DFT results

## ordered Mg₀.₅Cd₀.₅Se [Pmn2₁]
r2SCAN meta-GGA results
remark: doubtful: it includes the strain energy of another functional's geometry
heat of formation: -1.11 eV per atom

## Nb1 Te4 [P4/mcc]
DFT (PBE) results
heat of formation: -0.31 eV per atom

## Ta2O5 [Pmmn]
DFT (PBE) results
remark: doubtful: it includes the strain energy of another functional's geometry
heat of formation: -2.92 eV per atom
experiment: Ta2O5 (phase not stated): formation enthalpy = -2050 kJ/mol (298 K)

## CsCl-type IrAl
PET-MAD-S 1.6 (machine-learned potential) results
heat of formation: -1.05 eV per atom
experiment: formation enthalpy = -185.5 kJ/mol (powder, direct synthesis calorimetry)

## ordered Hf₀.₅Zr₀.₅S₂ [C2/m], 2D form, layer count 1
DFT (PBE) results
remark: doubtful: it includes the strain energy of another functional's geometry
heat of formation: -1.58 eV per atom

## ordered TiS₁.₅Se₀.₅ [Cm]
r2SCAN meta-GGA results
remark: doubtful: it includes the strain energy of another functional's geometry
heat of formation: -1.27 eV per atom

## TaCo3Al2 [Pmma]
DFT (PBE) results
heat of formation: -0.44 eV per atom

## tetragonal ZrO₂
r2SCAN meta-GGA results
remark: doubtful: it includes the strain energy of another functional's geometry
heat of formation: -3.77 eV per atom
experiment: ZrO2 (phase not stated): formation enthalpy = -1101 kJ/mol, or -3.804 eV/atom (298 K)

## Li4 O6 Pb1 Zr1 [C2]
MACE-MPA-0 (machine-learned potential) results
heat of formation: -2.18 eV per atom

## ordered Ga₀.₇₅Al₀.₂₅P [I4̄2m]
DFT (PBE) results
heat of formation: -0.47 eV per atom

## Pd1 Pt1 Si1 [Pm]
DFT (PBE) results
remark: doubtful: it includes the strain energy of another functional's geometry
heat of formation: -0.67 eV per atom

## SnPtS2Se2 [P2/m]
PET-OMat-S+D3(BJ) (machine-learned potential) results
heat of formation: -0.47 eV per atom

## ordered Ge₁.₅Sn₀.₅SiN₄ [Pm]
r2SCAN meta-GGA results
remark: doubtful: it includes the strain energy of another functional's geometry
heat of formation: -0.39 eV per atom

## ordered Mg₀.₅Cd₀.₅Se₀.₂₅Te₀.₇₅ [Cm]
DFT-LDA results
heat of formation: -0.64 eV per atom

## ordered Hf₀.₅Zr₀.₅PCl [Pm], 2D form, layer count 1
PET-OMat-S+D3(BJ) (machine-learned potential) results
heat of formation: -1.13 eV per atom

## In3 Ni2 [P3̄m1]
SevenNet-l3i5 (machine-learned potential) results
heat of formation: -0.17 eV per atom
experiment: formation enthalpy = -104 kJ/mol (at 298 K)

## ordered BiSbSe₁.₅Te₁.₅ [Cm]
PET-MAD-S 1.6 (machine-learned potential) results
heat of formation: -0.25 eV per atom

## O8 Si1 Sn2 Ti1 [C2/m]
optB88-vdW results
heat of formation: -2.34 eV per atom

## AlB5N6 [P-62m]
PET-MAD-S 1.6 (machine-learned potential) results
remark: doubtful: it includes the strain energy of another functional's geometry
heat of formation: -1.21 eV per atom

## Mg2SnO4 [Pbam]
PBE+D3 results
remark: doubtful: it includes the strain energy of another functional's geometry
heat of formation: -2.35 eV per atom

## ordered InTe₀.₅Se₀.₂₅S₀.₂₅ [Pm]
vdW-DF results
remark: doubtful: it includes the strain energy of another functional's geometry
heat of formation: -0.42 eV per atom

## ordered Cd₀.₂₅Mg₀.₅Zn₀.₂₅O [Amm2]
MACE-MPA-0+D3(BJ) (machine-learned potential) results
heat of formation: -2.05 eV per atom

## Ag3 Hg3 Sc1 Zr1 [Pm]
DFT (PBEsol) results
heat of formation: -0.23 eV per atom

## ordered Sc₀.₅Al₀.₅BN₂ [Pm]
DFT (PBE) results
remark: doubtful: it includes the strain energy of another functional's geometry
heat of formation: -0.94 eV per atom

## Al2 Nb1 Ni1 [I4̄m2]
DFT (PBEsol) results
heat of formation: -0.27 eV per atom

## C6 Mo3 Ta2 Zr1 [P2/m]
DFT (PBEsol) results
heat of formation: -0.34 eV per atom

## Pd2Si [P-62m]
DFT (PBEsol) results
heat of formation: -0.76 eV per atom
experiment: formation enthalpy = -240 kJ/mol (298 K)

## WC-type TaN
DFT (PBEsol) results
heat of formation: -1.36 eV per atom
experiment: TaN (hexagonal): formation enthalpy = -251 kJ/mol, or -1.3 eV/atom (298 K)

## W3S5Se [Cm]
DFT-LDA results
remark: doubtful: it includes the strain energy of another functional's geometry
heat of formation: -0.95 eV per atom

## ordered LiSn₀.₅Ge₀.₅NO [Pc]
MACE-MPA-0 (machine-learned potential) results
heat of formation: -1.12 eV per atom

## Mo4 Ta1 Y1 [F4̄3m]
DFT (PBE) results
heat of formation: 0.09 eV per atom

## ordered CsAuI₂.₅Cl₀.₅ [I4mm]
r2SCAN meta-GGA results
remark: doubtful: it includes the strain energy of another functional's geometry
heat of formation: -1.02 eV per atom